First-principles data

With PBEsol, we obtain for Pd2SiGe in Pmc21 a V/N of 15.4 Å³/atom. With PET-MAD-S 1.6+D3(BJ) (machine-learned potential), we obtain for vanadium pentoxide (V$_2$O$_5$) in P$\bar{1}$, No. 2 a V/N of 12.9 Å³/atom. Measurements on V2O5 (Pmmn) find a volume of 12.91 Å³/atom (diffraction).